Calculated properties

Cd₃SSeTe (P3m1) was studied in DFT-LDA, where its volume equals 28.1 Å³ per atom.
CsCl-type CsAu (Pm-3m) (at 4 GPa) was studied in r2SCAN meta-GGA, where its volume equals 32.8 Å³ per atom. In the lab, CsAu (Pm-3m) at ambient pressure shows a volume of 38.60 Å³/atom (293 K, diffraction).
In₂GeHfO₇ (Cm) was studied in DFT (PBEsol) (remark: doubtful), where its hole mass (harmonic mean over directions) equals 2.165 m_e.
A two-dimensional (2D) nanosheet of SnTaSe₂S₂ was studied in DFT-LDA, where its work function equals 5.46 eV.
Within r2SCAN meta-GGA, VTa₂Ti₃N₆ (Amm2) is found to have a formation energy of -1.55 eV per atom.
Within r2SCAN meta-GGA, ordered AlTa₀.₅Nb₀.₅O₄ (Cm) (-3% equibiaxial strain in (001)) (remark: doubtful) is found to have a hole mass (harmonic mean over directions) of 2.529 m_e.
A two-dimensional (2D) nanosheet of AsSbSeTe₂ was studied in rSCAN, where its theoretical smallest direct gap equals 0.675 eV.
Nb4CN3 (P-3m1) was studied in DFT (PBE), where its density of states within about 0.4 eV of the Fermi level equals 0.405 states/eV per atom.
AgLiH₂ (Pmn2₁) was studied in SevenNet-0 (machine-learned potential), where its formation energy equals -0.09 eV per atom.
Within PET-OMat-S (machine-learned potential), PtNiCu2Al4 (Pmmm) (-2% biaxial strain in the (001) plane) is found to have an energy relative to the unstrained cell of 2.916 meV/atom and a mean in-plane stress, positive in tension of -1.669 GPa.
Within r2SCAN+SOC, CuAu-ordered GaSb₀.₅As₀.₅ (P4̄m2) is found to have a volume of 25.7 Å³ per atom.
In₄CoRhHo (Pnma) was studied in DFT (PBE), where its lattice constant a equals 18.08 Å, its lattice constant b equals 4.432 Å and its lattice constant c equals 7.211 Å.
ordered Cd₀.₅Hg₀.₅Te (R3m) (-0.5% axial strain in the [11̄00] direction) was studied in PET-OMat-S (machine-learned potential), where its volume equals 36.6 Å³ per atom.
cubic zinc sulfide was studied in DFT (PBEsol), where its density equals 4.224 g/cm³, its mean distance to the nearest neighbour equals 2.317 Å, its lattice constant a equals 5.351 Å and its mean distance from the Zn site to its 4 nearest neighbours equals 2.317 Å. When it is measured, the density is 4.1 g/cm³ (β (cubic), theoretical density) and a = 5.41 Å (cubic, 300 K).
ReMoSe₄ (P6̄m2) (at a pressure of 3 GPa) was studied in r2SCAN+D3(BJ), where its change in volume equals -5.925 %.
Within PBE+D3(BJ), ordered In₀.₁₂₅Ga₀.₈₇₅Se₀.₅S₀.₅ (Cm) (-2% axial strain in the [010] direction) is found to have a volume of 23.3 Å³ per atom.
SrTiO₃ (strontium titanate) (P4mm) was studied in GW (G₀W₀@PBE), where its theoretical smallest direct gap equals 3.891 eV. Experiment gives SrTiO3 (perovskite, Pm-3m) a smallest direct gap of 3.75 eV (ellipsometry).
TlCu₂LaBa₂O₇ (Pmm2) was studied in DFT (PBEsol) (remark: doubtful), where its density of states within about 0.4 eV of the Fermi level equals 0.154 states/eV per atom.
LiScC₂ (P4/nmm) was studied in r2SCAN meta-GGA, where its density of states within about 0.2 eV of the Fermi level equals 0.202 states/eV per atom.
Within r2SCAN meta-GGA, Ti3Nb3Al2C4 (P-3m1) is found to have a volume of 13.0 Å³ per atom.
PtPdTe2Se2 (Pm) was studied in MACE-MPA-0 (machine-learned potential), where its lowest optical phonon at the zone centre (negative if imaginary) equals 70.62 cm⁻¹.
NbTi₂ZrSi₈ (Pm) (+1% axial strain in the [100] direction) was studied in r2SCAN meta-GGA, where its volume equals 15.1 Å³ per atom.
Within PBE+D3, Al₂GaIn₃N₆ (P3m1) (P3m1 configuration, 0% heteroatomic pairs) (remark: doubtful: it includes the strain energy of another functional's geometry) is found to have an energy relative to the P3m1 order with 25% unlike pairs of -1.842 meV/atom.
PtCs₂C₂ (P3̄m1) was studied in r2SCAN meta-GGA, where its mean electron effective mass equals 0.34 electron masses.
A two-dimensional (2D) nanosheet of GaS (gallium(II) sulfide) was studied in rSCAN, where its ionization potential equals 6.55 eV.
Ca2HfSnO6 (P4/mmm) was studied in DFT (PBE), where its mean electron effective mass equals 0.33 electron masses.
NaInO (P4/mmm) (+0.75% equibiaxial strain in (001)) was studied in DFT (PBE), where its density of states within about 0.2 eV of the Fermi level equals 0.220 states/eV per atom, its mean Fermi velocity equals 5.233 10⁵ m/s, its energy relative to the unstrained cell equals 0.240 meV/atom and its mean in-plane stress, positive in tension equals 0.532 GPa.
Within MACE-MPA-0 (machine-learned potential), ordered SrZr₀.₅Hf₀.₅O₃ (P4/mmm) is found to have a volume of 14.5 Å³ per atom.
AgPd₂V₂ (Cmcm) was studied in DFT (PBE), where its formation energy equals 0.04 eV per atom.
AgCrS₂ (silver chromium disulfide) (R3m) (+1.5% axial strain in the [11̄00] direction) was studied in DFT (PBE), where its net magnetic moment equals 0.75 μB per atom.
Within SevenNet-l3i5 (machine-learned potential), MgGeO₃ (magnesium metagermanate) (R32) (+2.4% equibiaxial strain in (0001)) is found to have an energy relative to the unstrained cell of 12.96 meV/atom and a mean in-plane stress, positive in tension of 8.330 GPa.
δ-Al₃Pd₂ was studied in DFT-LDA, where its density of states within about 0.2 eV of the Fermi level equals 0.232 states/eV per atom.